First-principles data

silicon carbide (Pnnm), at 9 gigapascals | r²SCAN | cell volume per atom 10.4 A^3/atom [expt.: SiC (R3m) at ambient pressure: volume 10.33 Å³/atom (diffraction)]
ZrTiN<sub>2</sub>O (C2/m) | r²SCANh | cell volume per atom 12.1 A^3/atom
GaInPSb (I212121) | r²SCAN+SOC | cell volume per atom 27.1 A^3/atom
Sc<sub>4</sub>Zn<sub>3</sub>Al (R-3m) | r²SCAN | cell volume per atom 18.7 A^3/atom
antifluorite lithia, under uniaxial strain of +3% in the [001] direction | PBEsol | cell volume per atom 8.2 A^3/atom [expt.: unstrained Li2O (Fm-3m): volume 8.22 Å³/atom (diffraction)]
NaAgPo (P4/nmm) | PET-MAD-S 1.6 (machine-learned potential) | cell volume per atom 27.4 A^3/atom
TaNbIn (I4mm) | PET-OMat-S (machine-learned potential) | cell volume per atom 19.5 A^3/atom
GeSiO<sub>4</sub> (Cmmm), at 8 gigapascals | WC | cell volume per atom 8.5 A^3/atom
NaLi<sub>3</sub>Sr<sub>2</sub>S<sub>4</sub> (Cm) | PET-MAD-S 1.6 (machine-learned potential) | cell volume per atom 21.5 A^3/atom
NaSnH (Ama2) | r²SCAN | cell volume per atom 21.7 A^3/atom
MoSi (P4/nmm) | LDA | cell volume per atom 13.6 A^3/atom
Ca2Y4SO7 (R3m) | r²SCAN-L | cell volume per atom 16.7 A^3/atom